Computed values

At the PET-MAD-S 1.6 (machine-learned potential) level, NbW<sub>2</sub> (I4/mmm) (remark: without LO-TO splitting) shows a highest phonon wavenumber at q = 0 (without LO–TO splitting) of 229 cm-1.
According to r²SCAN, thorium titanate (C2/c) (-1% uniaxial deformation along [010]) (remark: without LO-TO splitting) has a highest phonon wavenumber at q = 0 (without LO–TO splitting) of 734 cm-1. In the lab, unstrained ThTi2O6 (brannerite (monoclinic), C2/m) shows a highest zone-centre phonon of 765 cm⁻¹ (ceramic, Raman spectroscopy).
According to GFN1-xTB (tight binding), 3R-MoSSe (R3m) (remark: doubtful: it relaxed to a cell whose proportions differ from the given one's by over 8%; without LO-TO splitting) has a highest phonon wavenumber at q = 0 (without LO–TO splitting) of 364 cm-1. When MoSSe (P3m1) is measured, the highest zone-centre phonon is 442 cm⁻¹ (film, 1 layer, 10 K, Raman).
At the MACE-MPA-0 (machine-learned potential) level, Cs<sub>3</sub>CuF<sub>5</sub> (P4/mbm) (remark: without LO-TO splitting) shows a highest phonon wavenumber at q = 0 (without LO–TO splitting) of 476 cm-1.
At the GGA-PBE level, thallium lead iodide (Pm-3m) (remark: without LO-TO splitting) shows a highest phonon wavenumber at q = 0 (without LO–TO splitting) of 70 cm-1.
At the GGA-PBE level, L12 Fe<sub>3</sub>Pt (remark: without LO-TO splitting) shows a highest phonon wavenumber at q = 0 (without LO–TO splitting) of 272 cm-1.
According to GGA-PBEsol, Ta<sub>2</sub>WRu (P4/mmm) (+1.5% uniaxial deformation along [110]) (remark: without LO-TO splitting) has a highest phonon wavenumber at q = 0 (without LO–TO splitting) of 209 cm-1.
At the GGA-PBEsol level, orthorhombic silver sulfate (remark: without LO-TO splitting) shows a highest phonon wavenumber at q = 0 (without LO–TO splitting) of 1033 cm-1.
According to Stillinger-Weber (force field), zinc-blende CdTe (F-43m) (+1% uniaxial strain along [001], other dimensions held) (remark: without LO-TO splitting) has a highest phonon wavenumber at q = 0 (without LO–TO splitting) of 169 cm-1. Experimentally, unstrained CdTe (F-43m) has a highest zone-centre phonon of 141 cm⁻¹ (Raman scattering).
According to PET-OMAD-S (machine-learned potential), CuCdS<sub>2</sub> (C2/m) (remark: without LO-TO splitting) has a highest phonon wavenumber at q = 0 (without LO–TO splitting) of 319 cm-1.
At the GGA-PBE level, vacancy-ordered double perovskite rubidium hexabromostannate (Fm-3m) ((110) in-plane biaxial strain of +1%, no out-of-plane cell relaxation) (remark: without LO-TO splitting) shows a highest phonon wavenumber at q = 0 (without LO–TO splitting) of 199 cm-1.
According to GGA-PBEsol, Pb<sub>2</sub>BiTaO<sub>6</sub> (Amm2) (remark: without LO-TO splitting) has a highest phonon wavenumber at q = 0 (without LO–TO splitting) of 790 cm-1.
At the GGA-PBE level, ordered Mg<sub>0.25</sub>Zn<sub>0.75</sub>O (P3m1) (biaxially strained by +0.5% in the (0001) plane) (remark: without LO-TO splitting) shows a highest phonon wavenumber at q = 0 (without LO–TO splitting) of 566 cm-1.
According to PBE+D3(BJ), WMoS<sub>2</sub>Se<sub>2</sub> (P-6m2) (biaxially strained by -3% in the (0001) plane) (remark: without LO-TO splitting) has a highest phonon wavenumber at q = 0 (without LO–TO splitting) of 469 cm-1.
According to PET-OMat-S+D3(BJ) (machine-learned potential), Mg<sub>2</sub>SnSiN<sub>4</sub> (I-4) (remark: without LO-TO splitting) has a highest phonon wavenumber at q = 0 (without LO–TO splitting) of 768 cm-1.
At the MACE-MPA-0 (machine-learned potential) level, Ta2O5 (Cmmm) (remark: without LO-TO splitting) shows a highest phonon wavenumber at q = 0 (without LO–TO splitting) of 809 cm-1.